Calculated properties

With DFT (PBEsol), we obtain for NaAlVO<sub>4</sub> (Cmc2<sub>1</sub>) a crystal density of 4.17 g/cc.

Calculations on Ag<sub>2</sub>BaGeS<sub>4</sub> (I-42m) with hybrid DFT (HSE06) yield a calculated smallest direct band-gap energy E<sub>g</sub>,dir of 2.17 eV.

With HSEsol, we obtain for SrAl<sub>2</sub>S<sub>4</sub> (I-4) a formation energy per atom of -1.58 eV/atom.

Calculations on ordered NbBr<sub>2.5</sub>Cl<sub>1.5</sub> (Cc) with r2SCAN+D4 yield a formation energy per atom of -1.23 eV/atom.

Calculations on YScAl2O6 (Pmc21) with DFT (PBE) yield a calculated energy gap of 4.38 eV.

With DFT (r2SCAN), we obtain for MgZr2N2Se2 (R-3m) a crystal density of 5.61 g/cc, an energy relative to competing phases of 22 meV per atom and an atomization energy per atom of 5.71 eV/atom.

Calculations on Cs<sub>3</sub>CuBr<sub>2</sub>F<sub>3</sub> (C2/m) with DFT (r2SCAN) yield a formation energy per atom of -2.16 eV/atom.

Calculations on Yb<sub>2</sub>LuO<sub>2</sub>(BO<sub>3</sub>) (P2/m) with DFT (r2SCAN) yield an average volume per atom of 13.1 Å^3/atom.

Calculations on BeP2O6 (Ibam) with PBE0 yield a magnetization M of 0.00 μB per atom.

With DFT (PBE), we obtain for GdTe (Pm-3m) an average volume per atom of 27.9 Å^3/atom.

Calculations on Tl<sub>2</sub>MnO<sub>4</sub> (Fd-3m) with r2SCAN+U yield a calculated energy gap of 0.00 eV.

With r2SCAN+U+rVV10, we obtain for MnPd<sub>2</sub>Cl<sub>6</sub> (P-31m) a maximum magnetic moment on an individual atom of 4.49 μ_B, a saturation magnetic polarisation J<sub>s</sub> of 0.00 T and an energy change from FM to the most stable non-FM ordering of -8 meV per magnetic atom.

Calculations on CoOsSb<sub>4</sub> (C2/m) with DFT (r2SCAN) yield a crystal density of 9.76 g/cc, an energy relative to competing phases of 49 meV per atom, an atomization energy per atom of 3.90 eV/atom and a DOS at the Fermi level of 0.076 per eV per atom.

Calculations on Mo5SiC4 (P-6m2) with DFT (r2SCAN) yield an average volume per atom of 11.2 Å^3/atom.

Calculations on BaCaSnS<sub>4</sub> (Ama2) with DFT (PBE) yield a formation energy per atom of -1.41 eV/atom.

With r2SCAN+U, we obtain for Ni2MnO4 (C2/m) a formation energy per atom of -1.41 eV/atom.

Calculations on CeSiO<sub>4</sub> (I4<sub>1</sub>/amd) (no spin) with DFT (PBE) yield an average volume per atom of 13.0 Å^3/atom. Measurements on CeSiO4 (I41/amd) find a volume of 12.49 Å³/atom (diffraction).

With r2SCAN+U, we obtain for Fe2Mo2O9 (I4/m) a crystal density of 2.62 g/cc.

Calculations on PmMg9Cd6Bi11 (Pm) with DFT (r2SCAN) yield a formation energy per atom of -0.21 eV/atom.

Calculations on rocksalt LaSb (compare: elements) with RPBE yield a V<sub>RPBE</sub> of 36.13 Å^3/atom and a RPBE formation energy of -1.285 eV/atom. Measurements on it find a volume of 34.17 Å³/atom (diffraction) and a formation enthalpy of -70.8 kcal/mol (NaCl type).

Calculations on LaCo<sub>2</sub>Zn<sub>2</sub> (I4/mmm) with DFT (r2SCAN) yield a crystal density of 7.47 g/cc, an energy relative to competing phases of 187 meV per atom, an atomization energy per atom of 3.32 eV/atom and a DOS at the Fermi level of 0.55 per eV per atom.

Calculations on Pd<sub>3</sub>I<sub>2</sub>O<sub>12</sub> (C2) with r2SCAN+rVV10 yield a formation energy per atom of -0.31 eV/atom.

With r2SCAN+rVV10, we obtain for CsHoS<sub>2</sub> (I4/mcm) an average volume per atom of 31.6 Å^3/atom.

With DFT (r2SCAN), we obtain for SrO (Pm-3m) a calculated energy gap of 3.31 eV. Measurements on SrO (Fm-3m) find a band gap of 5.77 eV.